Simulation summary

We ran rev-vdW-DF2 on CuSn2Zn3O6 in P4mm and found that its atomic volume is 15.3 A^3/atom. When VAu₃ in Pm-3m, cubic is calculated with OFR2, the atomic volume is 16.7 A^3/atom. When CaPd₂SiP in I4mm, tetragonal (+0.5% uniaxial strain parallel to [100]) is calculated with r²SCAN, the atomic volume is 17.0 A^3/atom. When Ta₂MoS₄Te₂ in P3m1, trigonal is calculated with rev-vdW-DF2, the atomic volume is 21.7 A^3/atom. We ran GFN1-xTB (tight binding) on TaSi₄C₅ in P3m1, trigonal and found that its atomic volume is 11.8 A^3/atom. When TaSn₃SSe₇ in P3m1, trigonal is calculated with rVV10, the atomic volume is 25.6 A^3/atom. When C₁₆H₁₀HgN₄O₂ in P-1, triclinic (P = 4 GPa) is calculated with r²SCAN+D3(BJ), the atomic volume is 8.8 A^3/atom. In the lab, C16H10HgN4O2 (P-1) at ambient pressure shows a volume of 10.44 Å³/atom (85 K, diffraction). When PtSbS in P2₁3, cubic (P = 6 GPa) is calculated with HSE, the atomic volume is 19.0 A^3/atom. When AlNb₃ in Immm, orthorhombic is calculated with MS1, the atomic volume is 17.5 A^3/atom. We ran SevenNet-l3i5 (machine-learned potential) on TiMn₂Fe₅ in I4/mmm, tetragonal (under biaxial strain of -3% in the (001) plane) and found that its atomic volume is 11.1 A^3/atom. We ran rev-vdW-DF2 on VTiTaSi3 in Imm2 and found that its atomic volume is 16.0 A^3/atom. We ran GGA-PBEsol on YO2 in P42/mnm and found that its atomic volume is 15.3 A^3/atom. In experiments on YO2 (P21/c), the volume is 17.16 Å³/atom (diffraction). When C₂H₃N₅O₂ in P2₁2₁2₁, orthorhombic is calculated with rVV10, the atomic volume is 9.5 A^3/atom. Experiment gives it a volume of 9.82 Å³/atom (293 K, diffraction). We ran HSE on Mo₂Co₂Al in Immm, orthorhombic and found that its atomic volume is 13.1 A^3/atom. When Nb₂PtCo₃ in R-3m, rhombohedral is calculated with r²SCAN, the atomic volume is 13.4 A^3/atom. We ran HSE on Ta2MoFe in Fm-3m and found that its atomic volume is 15.3 A^3/atom. We ran SCAN0 on YScRh₂Te₂ in P-4m2, tetragonal and found that its atomic volume is 21.2 A^3/atom. We ran rVV10 on fcc krypton in Fm-3m, cubic and found that its atomic volume is 42.3 A^3/atom. We ran r²SCAN+rVV10 on Rn in P6₃/mmc, hexagonal and found that its atomic volume is 62.6 A^3/atom. We ran HISS on TaCo in Immm, orthorhombic and found that its atomic volume is 13.9 A^3/atom. When zinc(II) oxide in P3m1, trigonal (under biaxial strain of +3.6% in the (0001) plane) is calculated with r²SCAN, the atomic volume is 12.3 A^3/atom. In experiments on unstrained ZnO (P63mc), the volume is 11.90 Å³/atom (293 K, diffraction). We ran GFN1-xTB (tight binding) on Ga₆AlInAs₇Sb in Cm, monoclinic (-1% uniaxial strain parallel to [001]) and found that its atomic volume is 24.2 A^3/atom. We ran SevenNet-0 (machine-learned potential) on CdFeC₂O₆ in R-3, rhombohedral and found that its atomic volume is 11.0 A^3/atom. When TiCu₂Al₅ in I4/mmm, tetragonal is calculated with MACE-MPA-0 (machine-learned potential), the atomic volume is 14.3 A^3/atom. We ran GGA-PBEsol on Ba₂Pt₄GeSb₃ in P-4m2, tetragonal (under biaxial strain of +1.6% in the (110) plane) and found that its atomic volume is 23.2 A^3/atom. We ran GGA-PBEsol on Ni4Au2CuAgPb8 in C2/m (at 3 GPa) and found that its atomic volume is 20.1 A^3/atom. When LaMn₇O₁₂ in Im-3, cubic (P = 4 GPa) is calculated with r²SCAN, the atomic volume is 10.2 A^3/atom. We ran GGA-PBEsol on GaSc₂N₃ in Cmcm, orthorhombic (under biaxial strain of -1.5% in the (100) plane) and found that its atomic volume is 12.3 A^3/atom. When GaScB2N4 in I-4m2 is calculated with optB88-vdW, the atomic volume is 10.3 A^3/atom. We ran GGA-PBEsol on CsCd₄Bi₃ in P4/mmm, tetragonal (remark: doubtful: it relaxed to a cell whose proportions differ from the given one's by over 8%) and found that its atomic volume is 32.4 A^3/atom. We ran LDA on CB₄Cl₆O in R3m, rhombohedral and found that its atomic volume is 19.3 A^3/atom. In the lab, it shows a volume of 22.69 Å³/atom (292 K, diffraction). When KRbSe₂O₈F₂ in P1, triclinic (under biaxial strain of -1% in the (010) plane) is calculated with r²SCAN, the atomic volume is 16.2 A^3/atom.